With HSEsol, we obtain for Sc3AlO6 [R3] a calculated E_gap of 6.12 eV.
Calculations on NiCo2Si2 [P3m1, No. 156] with WC yield a calculated E_gap of 0.00 eV.
With GGA-PBEsol, we obtain for a free-standing 2D crystal of Bi3Sb3SeS2Te6 a calculated E_gap of 0.81 eV.
Calculations on Ge8S3Se5 [C2/m, No. 12] with mBJ (remark: doubtful: the gap is so narrow that the bands may be crossed or inverted) yield a calculated E_gap of 0.12 eV.
With HSE06@PBE, we obtain for MoSSe [P-6m2, No. 187] ([11-20], [1-100] shear strain component = +2.25%) a calculated E_gap of 1.21 eV. When MoSSe (P3m1) is measured, the optical gap is 1.68 eV (film, 1 layer, photoluminescence).
Calculations on Sc3InN4 [R-3m, No. 166] ([1-100] axis strained uniaxially by +3.6%) with LAK yield a calculated E_gap of 1.26 eV.
With GGA-PBE, we obtain for SnGeSi2Se8 [Imm2, No. 44] a calculated E_gap of 0.00 eV.
Calculations on InGaAl2O6 [R3, No. 146] (-3.6% biaxial strain in (10-10), no Poisson relaxation) with HSE06@PBE yield a calculated E_gap of 5.60 eV.
Calculations on Sn2GeTe3 [P-3m1, No. 164] (uniaxial strain ∥ [1-100]: +2.4%, transverse dimensions constant) with DFT-LDA yield a calculated E_gap of 0.00 eV.
With GGA-PBEsol, we obtain for Pb2HfSnO6 [I4mm] a calculated E_gap of 2.36 eV.
With HSE06 hybrid DFT, we obtain for a free-standing 2D crystal of CoCl2 a calculated E_gap of 3.89 eV.
Calculations on rutile VO2 [P42/mnm] (+1% biaxial strain in the (001) plane, other dimensions held) with SCAN (remark: doubtful) yield a calculated E_gap of 0.00 eV. Experiment gives unstrained VO2 (monoclinic) a band gap of 0.7 eV (semiconducting phase below 67 C).
Calculations on La2ScAlO6 [I4/m, No. 87] with HSE06 hybrid DFT yield a calculated E_gap of 4.93 eV.
With HSE06 hybrid DFT, we obtain for CuCrHfSe4 [P2/m, No. 10] ([001] axis strained uniaxially by -1%) (remark: doubtful: the step to a band edge, which was taken from another method's bands, may not hold here) a calculated E_gap of 0.70 eV.
Calculations on Ru2GeSi [P21, No. 4] (uniaxial strain ∥ [100]: +4.5%, transverse dimensions constant) with optB88-vdW yield a calculated E_gap of 0.00 eV. As measured, unstrained RuSi0.5Ge0.5 (alloy, P213) has a band gap of 0.2 eV (electrical transport).
Calculations on rutile SnO2 [P42/mnm] (+1% biaxial strain in the (001) plane) with mBJ yield a calculated E_gap of 2.75 eV. In the lab, unstrained SnO2 (P42/mnm) shows a band gap of 3.5 eV (approximate).